Calculated properties

At the r²SCAN+rVV10 level, scheelite-type ZrGeO4 shows a bulk modulus K of 234 GPa. In experiments on it, the bulk modulus is 238 GPa (high-pressure angle-dispersive powder X-ray diffraction).

At the r2SCAN meta-GGA level, Ge31Si (P-4m2) shows a bulk modulus K of 72 GPa.

At the r2SCAN meta-GGA level, SmHgW2O8 (P-1) shows a bulk modulus K of 44 GPa.

According to r2SCAN meta-GGA, HfNb4Mo (Pmma) has a bulk modulus K of 168 GPa.

At the r2SCAN meta-GGA level, CaNiO2 (R-3m) shows a bulk modulus K of 157 GPa.

At the DFT (PBEsol) level, TcRu2RhB4 (P-6m2) shows a bulk modulus K of 321 GPa.

According to r2SCAN meta-GGA, LuHO (Pnma) has a bulk modulus K of 137 GPa.

At the DFT (PBEsol) level, CoNiBe2 (Fm-3m) shows a bulk modulus K of 210 GPa.

According to r²SCAN+U, CoFe3Rh8O16 (Cm) has a bulk modulus K of 197 GPa.

At the r2SCAN meta-GGA level, DyTaN2 (Pnma) shows a bulk modulus K of 236 GPa.

According to r2SCAN meta-GGA, BaB6O10 (P21) has a bulk modulus K of 173 GPa.

According to r2SCAN meta-GGA, ZnGeN2 (P-4m2) has a bulk modulus K of 190 GPa.

According to r²SCAN+rVV10, NaLiGa2Te4 (I-4) has a bulk modulus K of 28 GPa.

According to r2SCAN meta-GGA, In3Se4 (R-3m) has a bulk modulus K of 29 GPa.

According to r2SCAN meta-GGA, Nb2V2C3 (C2/m) has a bulk modulus K of 235 GPa.

At the r2SCAN meta-GGA level, YIn4GaN6 (Pmc21) shows a bulk modulus K of 141 GPa.